Simulation summary

Calculations on the (010) surface of CoPS (Pmn21) (4.4 Å film) with HISS yield an ionisation energy of 5.74 eV.
Calculations on the (100) surface of CsLiMgS2 (I-4m2) (4.2 Å film) with hybrid DFT (HSE06) yield an ionisation energy of 5.21 eV.
Calculations on a two-dimensional (2D) nanosheet of AsP (C2/m) (1L) with rVV10 yield an ionisation energy of 5.86 eV.
Calculations on the (010) facet of LaCu$_2$F$_6$ (C2/m) (d$_{slab}$ = 4.1 Å) with HISS (remark: doubtful: the cells may be in different spin or electronic states, so their differences needn't come from the stated change) yield an ionisation energy of 5.47 eV.
Calculations on the (100) facet of K$_2$PtSb$_2$ (Cmcm) (d$_{slab}$ = 6.9 Å) with r²SCAN+rVV10 yield an ionisation energy of 2.60 eV.
With OFR2, we obtain for a (100) film of AgZnVO4 (about 8 Å thick) an ionisation energy of 6.71 eV.
With r²SCAN+rVV10+SOC, we obtain for a two-dimensional (2D) nanosheet of ordered Hf$_{0.8}$Zr$_{0.2}$S$_{0.8}$Se$_{1.2}$ (Cm) (1L) an ionisation energy of 6.01 eV.
When ZrSe2 (P-3m1) is measured, the ionisation energy is 6.12 eV (single crystal, (001) face, photoemission). Calculations on a two-dimensional (2D) nanosheet of ZrSe$_2$ (P6$_3$mc) (4-layer stack) with rev-vdW-DF2 (remark: doubtful) yield an ionisation energy of 5.76 eV.
Calculations on the (001) surface of GdCrO3 (Pnma) (10.5 Å film) with DFT (r2SCAN) (remark: not the ground state) yield an ionisation energy of 4.47 eV.
With DFT (r2SCAN), we obtain for the (001) facet of AuAlS$_2$ (C2/c) (d$_{slab}$ = 5.8 Å) an ionisation energy of 6.12 eV.
With DFT (r2SCAN), we obtain for a thin film exposing the (010) face of Cu$_2$SnS$_3$ (slab thickness of about 11 Å, surface indexed in the ordered cell) an ionisation energy of 4.80 eV.
Calculations on the (010) surface of La2ScTiO6 (P21/c) (5.7 Å film) with DFT (PBEsol) yield an ionisation energy of 2.68 eV.
With WC, we obtain for the (010) surface of Cs2SiH2F4 (C2/m) (11.8 Å film) an ionisation energy of 5.42 eV.
Calculations on the (110) facet of NaCaCoH$_6$ (F-43m) (d$_{slab}$ = 7.3 Å) with DFT (r2SCAN) yield an ionisation energy of 4.94 eV.
With rev-vdW-DF2, we obtain for the (010) facet of ordered Ga$_{0.5}$Al$_{0.5}$N (Cm) (d$_{slab}$ = 6.3 Å) an ionisation energy of 6.02 eV.
With DFT (PBEsol), we obtain for the (110) surface of RbTlS (C2/m) (4.2 Å film) an ionisation energy of 3.92 eV.
With vdW-DF-cx, we obtain for the (010) facet of Ag$_4$SiSe$_4$ (Cm) (d$_{slab}$ = 17.6 Å) an ionisation energy of 5.43 eV.
With EV93, we obtain for the (100) surface of In4AlAs2Sb3 (Imm2) (8.9 Å film) an ionisation energy of 4.35 eV.
With HSE12, we obtain for the (100) facet of K$_2$TlVSe$_4$ (I-42m) (d$_{slab}$ = 7.8 Å) an ionisation energy of 6.22 eV.
With DFT (r2SCAN), we obtain for the (110) surface of CdZnS2 (Pmc21) (10.2 Å film) an ionisation energy of 6.16 eV.
With DFT (r2SCAN), we obtain for the (010) facet of Cs$_2$TeO$_2$F$_4$ (C2/m) (d$_{slab}$ = 9.4 Å) an ionisation energy of 6.37 eV.
Calculations on a (100) slab of tetragonal RbK2OsO4 (I-4m2, no. 119) (6.3 Å slab) with r²SCAN+rVV10 yield an ionisation energy of 3.30 eV.
With HLE16, we obtain for the (100) surface of Zn3SSe2 (I-4m2) (7.8 Å film) an ionisation energy of 7.46 eV.
With hybrid DFT (HSE06), we obtain for a sheet of Sc2STe2 (Cm) (2 layers) (remark: doubtful) an ionisation energy of 5.31 eV.
Calculations on the (100) facet of ordered Cd$_{0.8}$Hg$_{0.2}$Se$_{0.2}$Te$_{0.8}$ (Imm2) (d$_{slab}$ = 6.8 Å) with DFT (r2SCAN) yield an ionisation energy of 5.49 eV.
With WC, we obtain for the (110) facet of AgAt (F-43m) (d$_{slab}$ = 7.0 Å) an ionisation energy of 5.30 eV.
Calculations on the (110) facet of Sr$_3$Al$_2$Ge$_4$ (C2/m) (d$_{slab}$ = 3.9 Å) with HSE12 yield an ionisation energy of 3.11 eV.
With DFT (r2SCAN), we obtain for the (100) facet of Rb$_4$IrO$_4$ (I4/m) (d$_{slab}$ = 4.1 Å) (remark: not the ground state) an ionisation energy of 1.44 eV.
Calculations on a two-dimensional (2D) nanosheet of Ti$_2$PdS$_6$ (P-1) (3-layer stack) with r²SCAN+D3(BJ) yield an ionisation energy of 5.84 eV.
With r²SCAN+D3(BJ), we obtain for a two-dimensional (2D) nanosheet of GaBNP (C2/m) (5-layer stack) an ionisation energy of 5.54 eV.
Calculations on the (11-20) facet of CsBr$_3$ (R-3m) (d$_{slab}$ = 16.0 Å) with DFT (r2SCAN) yield an ionisation energy of 6.48 eV.
Calculations on a thin film exposing the (010) face of IrAsTe (~12 Å thick, outermost Te replaced by S) with DFT (PBEsol) yield an ionisation energy of 5.56 eV.